r2SCAN+rVV10 run on Sc2MoZn5 [I4mm] finished: cell volume per atom = 16.1 Å3/atom
HSE06+D3(BJ) run on TeOF2 [Pca2_1, #29] finished: cell volume per atom = 16.2 Å3/atom; vs experiment: TeOF2 (P21): volume = 15.07 Å³/atom (diffraction)
vdW-DF3-opt1 run on PdAu2 [C2/m] finished: cell volume per atom = 16.4 Å3/atom
PET-OMAD-S (machine-learned potential) run on In4NP3 [R3m, #160], (0001) plane strained biaxially by +1% finished: cell volume per atom = 23.1 Å3/atom
r2SCAN+SOC run on SrPbP [P4/nmm, #129], at 1.5 GPa finished: cell volume per atom = 29.1 Å3/atom
MACE-MPA-0+D3(BJ) (machine-learned potential) run on hafnium orthosilicate [I4_1/amd, #141], (001) plane strained biaxially by +1% finished: cell volume per atom = 11.0 Å3/atom; vs experiment: unstrained HfSiO4 (I41/amd): volume = 10.73 Å³/atom (diffraction)
r2SCAN+D3(BJ) run on Hf2TiS6 [P-3m1, #164], (0001) plane strained biaxially by +2% finished: cell volume per atom = 22.0 Å3/atom
PBEsol run on Cs2AgAlCl6 [Fm-3m, #225] finished: cell volume per atom = 25.7 Å3/atom
BEEF-vdW run on Cd3BeS2Te2 [R3m, #160] finished: cell volume per atom = 28.1 Å3/atom
HISS run on TaCuPtPd [I-4m2] finished: cell volume per atom = 14.6 Å3/atom
r2SCAN run on SrC2N2Se2 [C2/c, #15] finished: cell volume per atom = 20.9 Å3/atom
r2SCAN run on Ru2GeZn [P4/mmm, #123] finished: cell volume per atom = 13.5 Å3/atom
vdW-DF-cx run on thortveitite-type indium pyrosilicate, +2% uniaxial strain parallel to [001] finished: cell volume per atom = 12.3 Å3/atom; vs experiment: unstrained In2Si2O7 (C2/m): volume = 11.89 Å³/atom (300 K, diffraction)
r2SCAN run on Ti6Al3C2N [Cm, #8] finished: cell volume per atom = 13.6 Å3/atom
PBEsol run on La3Ga2 [I4/mmm, #139], (001) plane strained biaxially by +1.5% finished: cell volume per atom = 26.8 Å3/atom
HSE06 run on Ta2ZrTiSi2 [C2/m] finished: cell volume per atom = 16.5 Å3/atom